Computed values

As measured, RhPS (pyrite type) has a density of 6.14 g/cm³ (298 K, X-ray density). At the PBE level, RhPS in Pmn21 shows a theoretical density of 5.84 g/cc, a decomposition energy ΔE_d (compound minus competing phases) of 39 meV per atom and a crystal binding energy relative to isolated atoms of 4.81 eV atom⁻¹. At the r2SCAN+U level, NaMn2F6 in P1 shows a volume per atom of 13.4 Å³/atom. Experiment gives FeVMoO7 (P-1) a volume of 14.30 Å³/atom (153 K, diffraction). At the r2SCAN+U level, FeVMoO7 in P-1 shows a volume per atom of 14.4 Å³/atom. According to r2SCAN+rVV10, LaAcBiI5 in C2/m has a volume per atom of 39.9 Å³/atom.